Calculated properties

Compound & Symmetry & System & Method & Remark & Result & experiment \\
\hline
MgPtPd2 & P4/mmm & - & DFT (LDA) & - & C13 166.8 GPa; C33 243.2 GPa; C44 97.65 GPa; ν_VRH 0.345; longitudinal wave velocity of the polycrystalline aggregate 4.717 km s⁻¹; transverse sound velocity vt of the polycrystalline aggregate 2.297 km s⁻¹ & - \\
ordered AlP0.6As0.4 & Imm2, #44 & pressurized to 2 GPa & DFT (r2SCAN) & - & first-shell As bond distance (max.) 2.433 Å; ΔV/V -2.220 % & - \\
PtZr2S3Se3 & P3m1, #156 & - & HSE06+D3(BJ) & - & electron effective mass 0.51 m_e & - \\
wolframite indium orthoniobate & - & - & DFT (r2SCAN) & - & softest optical mode frequency at q = 0 (negative if unstable) 119.1 cm-1; lattice thermal conductivity at room temperature, averaged over x, y and z 9.623 W m-1 K-1; isotopically pure lattice thermal conductivity κ_pure at room temperature, averaged over x, y and z 9.629 W m-1 K-1 & - \\
VMoIrAu & Pmmm, #47 & - & hybrid DFT (HSE06) & - & DOS within ~0.2 eV of EF 0.410 states/eV per atom; average vF 5.703 10⁵ m/s; Hill shear modulus 151.3 GPa; polycrystalline Young's modulus (Hill) 384.5 GPa; ν_VRH 0.271; longitudinal wave velocity of the polycrystalline aggregate 5.615 km s⁻¹ & - \\
Mg2La2Pd & I4/mmm & - & DFT (PBEsol) & - & softest optical mode frequency at q = 0 (negative if unstable) 49.46 cm-1 & - \\
BaGe2Sn3 & P6/mmm, #191 & - & DFT (PBEsol) & - & volume per atom 27.5 Å3/atom & - \\
TiPtAu2 & P4/mmm, #123 & - & DFT (PBEsol) & - & C13 178.2 GPa; C33 223.4 GPa; C44 57.61 GPa; unscreened plasma energy averaged over polarisation directions 3.765 eV; ν_VRH 0.402; longitudinal wave velocity of the polycrystalline aggregate 3.889 km s⁻¹ & - \\
CaMg2Bi2 & P-3m1, #164 & pressurized to 0.5 GPa & r²SCAN-L & - & volume per atom 29.4 Å3/atom & CaMg2Bi2 (P-3m1) at ambient pressure: volume = 29.76 Å³/atom (diffraction) \\
zinc-blende boron monophosphide & - & uniaxial strain ∥ [110]: -2% & DFT (r2SCAN) & - & softest optical mode frequency at q = 0 (negative if unstable) 820.0 cm-1; average electronic part of the relative permittivity 8.748; isotropically averaged refractive index n(λ → ∞) 2.958 & unstrained BP (F-43m): electronic permittivity = 7.8 (300 K); unstrained BP (zincblende, F-43m): refractive index = 3.1 (300 K) \\
CaLaPdCu & F-43m & - & DFT (LDA) & - & heat of formation -0.39 eV/atom & - \\
A15 trichromium silicide & - & - & DFT (r2SCAN) & - & heat of formation -0.15 eV/atom & formation enthalpy = -141.5 kJ/mol (298 K) \\
o-MAX TiMo2AlC2 & - & - & PET-OMAD-S (machine-learned potential) & - & Hill shear modulus 127.4 GPa; polycrystalline Young's modulus (Hill) 317.5 GPa; C11 362.2 GPa; C12 126.1 GPa; C13 139.5 GPa; C33 343.5 GPa & - \\
CaZnSi & I4_1md, #109 & - & SevenNet-l3i5 (machine-learned potential) & - & Hill shear modulus 26.09 GPa; polycrystalline Young's modulus (Hill) 68.32 GPa; C11 95.21 GPa; C12 33.51 GPa; C13 43.26 GPa; C33 110.2 GPa & - \\
B2 VRu & - & (110)-plane biaxial strain: -1.5% & rev-vdW-DF2 & - & volume per atom 13.2 Å3/atom & unstrained VRu (Pm-3m): volume = 13.50 Å³/atom (diffraction) \\
CaMnF6 & R-3m, #166 & in the SrMnF6 lattice & RS-DDH & - & net magnetization 0.38 μ_B/atom & - \\
zinc indium selenide & P-42m, #111 & - & hybrid DFT (HSE06) & - & unit cell dimension a 5.807 Å; lattice constant c 5.735 Å; calculated density 5.245 g/cm3; mean nearest-neighbour (NN) spacing 2.522 Å; shortest In–neighbor distance in the first coordination shell 2.603 Å; first-shell In bond distance (max.) 2.603 Å & ZnIn2Se4 (defect chalcopyrite, I-4): density = 5.44 g/cm³ \\
CsTaAs2 & I-42d & - & DFT (LDA) & - & heat of formation -0.16 eV/atom & - \\
alpha-SnO & P4/nmm & -2% uniaxial strain along [110] & optB88-vdW & - & elastic strain energy 3.680 meV per atom; axial stress under uniaxial loading (tensile positive) -3.037 GPa & - \\
GaCl2I & C2/m, #12 & pressurized to 4.5 GPa & DFT (LDA) & - & volume per atom 24.9 Å3/atom & - \\
SrCaMgSe3 & C2/c, #15 & - & DFT (r2SCAN) & - & calculated density 4.156 g/cm3; mean nearest-neighbour (NN) spacing 2.855 Å; unit cell dimension a 7.287 Å; lattice parameter b 12.51 Å; lattice constant c 7.279 Å; lattice angle β of the conventional cell 110.4 degrees & - \\
K2CaZrS4 & P2/m, #10 & - & DFT (LDA) & - & electron effective mass 0.51 m_e & - \\
NiNbVO6 & P1, #1 & - & SevenNet-l3i5 (machine-learned potential) & doubtful; without LO-TO splitting & highest optical phonon frequency at Γ 886 cm-1 & - \\
SrLaAg2As2 & P-3m1, #164 & - & vdW-DF3-opt2 & - & heat of formation -0.81 eV/atom & - \\